Simulation summary

formula & space group & system & functional & remark & result & experiment \\
\hline
Ba$_2$SrTi$_3$O$_9$ (barium strontium titanium oxide) & #8 & Zr$_\text{Ti}$ center (site 3 of 3), sublattice concentration 1/6 & PBE & - & a-axis lattice constant 9.966 Å; b 5.707 Å; lattice constant c 7.006 Å; average nearest-neighbor distance at the 3-coordinate dopant site 2.051 Å; change in cell volume per atom 2.093 % & - \\
Zn4Si3GeN8 & P1 & neutral Si vacancy (site 2 of 3), 32-atom cell, from the pure elements & LDA & doubtful: it includes the strain energy of another functional's geometry & ΔE$_f$ 12.10 eV & - \\
Al2 As1 Ga3 Sb4 & #44 & - & PBE & - & calculated minimum vertical band gap 0.348 eV & - \\
Al3 As1 P2(100) surface & #119 & 3.9 Å thick film & r2SCAN+D3(BJ) & doubtful: it includes the strain energy of another functional's geometry & surface energy σ 0.89 J/m² & - \\
CaSrF$_4$ (calcium strontium fluoride) & #166 & Lu$_\text{Ca}$ center, sublattice concentration 1/4 & PW91 & doubtful & total spin moment m$_s$ of the cell 0.095 μ_B; largest local spin magnetic moment μ$_{spin}$ 0.005 μ_B & - \\
CsRbO$_2$ (cesium rubidium oxide) & #44 & (100) surface, 8.4 Å thick film & HSE06@PBE & - & ionization energy 3.17 eV & - \\
delafossite CuInO$_2$ & - & - & PBE0+D3(BJ)-ATM & - & calculated largest E$_g$ near the Fermi energy 2.261 eV; calculated occupied-unoccupied gap 2.261 eV & - \\
As1 B1 & #42 & two-dimensional (2D) nanosheet, N = 2 layers & HSE06 & doubtful: the cell's symmetry or starting geometry may have kept it from a lower structure & calculated E$_g$ 0.87 eV & bulk As1 B1 (cubic (zinc blende), F-43m): band gap 1.82 eV (single crystal, 300 K, UV-visible absorption) \\
Pt-Sn compound Pt$_2$Sn$_3$ & #194 & neutral V$_\text{Sn}$ center (10-fold site), 30-atom supercell & PBEsol & doubtful & density of electronic states g(E) within roughly 0.4 eV on either side of the Fermi level 0.360 states/eV per atom & - \\
C2 Hf1 Si1(11$\bar{2}$0) surface & #160 & 8.2 Å thick film & HSE06@PBE & - & calculated minimum vertical band gap 1.558 eV & - \\
Al2InGa3Sb6 & P31m & (10-10) surface, 13.1 Å film & PW91 & - & calculated minimum vertical band gap 0.992 eV & - \\
P1 Pb1 S1 Y1 & #123 & - & PET-OMAD-S (machine-learned potential) & without LO-TO splitting & highest phonon wavenumber at q = 0 (without LO–TO splitting) 210 cm⁻¹ & - \\
Hf$_2$ZrS$_6$ (hafnium zirconium sulfide) & - & Sb$_\text{S}$ center (next to 3 Hf) in a sheet, sublattice concentration 1/18 & LDA & doubtful: it includes the strain energy of another functional's geometry & ΔE$_{sub}$ 3.25 eV & - \\
low cristobalite (SiO$_2$) & - & (001) surface, 7.0 Å thick film & HSE06 & - & calculated minimum vertical band gap 5.263 eV & bulk SiO2 (P42/mnm): optical gap 8.75 eV (single crystal, 290 K, optical absorption threshold) \\
NaCrSe2 & R-3m & Pt substituting for Cr, 25% Pt & PBE+U & doubtful: the moment doesn't fit the electron count, so bands are partly filled on this k-mesh & total spin moment m$_s$ of the cell 9.531 μ_B; largest local spin magnetic moment μ$_{spin}$ 3.522 μ_B & - \\
NiAs-type MgTe(10$\bar{1}$0) surface & - & 7.3 Å thick film & LDA & - & EA 4.29 eV & - \\